| formula | space group | case | method | remark | result | expt. |
|---|---|---|---|---|---|---|
| tetragonal Hg$_{4}$Cu$_{3}$Au | #123 | - | LDA (VWN) | - | density of electronic states g(E) within roughly 0.2 eV on either side of the Fermi level 0.288 states/eV per atom | - |
| K5PS | P4/mmm | - | PBEsol | doubtful | hole effective mass (harmonic mean over directions) 0.593 m_e | - |
| monoclinic MoBa$_{3}$O$_{6}$ | #12 | - | LDA | doubtful: it includes the strain energy of another functional's geometry | formation energy per atom -2.90 eV per atom | - |
| trigonal RbSi | #156 | - | r2SCAN+D4 | - | density of electronic states g(E) within roughly 0.2 eV on either side of the Fermi level 0.342 states/eV per atom | - |
| tetragonal Hf$_{2}$GeN$_{4}$ | #122 | +2.4% strain along [001], no Poisson relaxation | BEEF-vdW | - | strain energy E$_{s}$ 5.093 meV/atom; applied uniaxial stress (σ > 0 for tension) 5.183 GPa | - |
| orthorhombic PdTi$_{2}$ | #69 | - | TM | - | density of electronic states g(E) within roughly 0.4 eV on either side of the Fermi level 0.756 states/eV per atom | - |
| orthorhombic Si$_{2}$CGe | #31 | +1.2% [010] uniaxial strain | r²SCAN | - | d$_{max}$ from Si to its first coordination shell 2.003 angstrom; strain averaged over the two transverse directions -0.446 % | - |
| orthorhombic LiSiNO | #59 | - | PBEsol | - | volume per atom 7.5 Å^3/atom | - |
| rhombohedral Li$_{2}$KP | #160 | - | PET-OMat-S (machine-learned potential) | - | frequency of the lowest Γ-point optical mode (negative values denote imaginary frequencies) 60.91 cm^-1 | - |
| cubic InRh$_{2}$Mg | #225 | at the lattice parameters of MgNi$_{2}$In | r2SCAN+rVV10 | - | theoretical electronic band gap 0.00 eV | - |
| rhombohedral K$_{3}$Rb$_{3}$TeS$_{2}$Se$_{3}$ | #146 | -1.5% [1$\bar{1}$00] uniaxial strain | r²SCAN | - | volume per atom 37.0 Å^3/atom | - |
| cubic HfCaF$_{6}$ | - | - | r²SCAN | - | density ρ 3.589 g/cm³; mean nearest-neighbour (NN) spacing 2.033 angstrom; unit-cell edge length a 8.506 angstrom; mean distance d$_{avg}$ of the 6 nearest atoms from the Hf site 2.002 angstrom | a = 8.462 Å (ordered ReO3 type, cubic, 298 K) |
| RhRuMo4W2 | Pmmm, #47 | - | r²SCAN | - | volume per atom 15.3 Å^3/atom | - |
| CdGa2Se4 | P-42m | - | PET-OMat-S (machine-learned potential) | without LO-TO splitting | top zone-centre optical mode 255 cm^-1 | CdGa2Se4 (I-4): highest zone-centre phonon = 257 cm⁻¹ (single crystal, room-temperature Raman) |
| tetragonal GaInLi$_{2}$Se$_{4}$ | #121 | - | PBEsol | - | frequency of the lowest Γ-point optical mode (negative values denote imaginary frequencies) 63.08 cm^-1 | - |
| Ni6Ge2Si | P-62m | - | r²SCAN | - | density of electronic states g(E) within roughly 0.2 eV on either side of the Fermi level 0.296 states/eV per atom | - |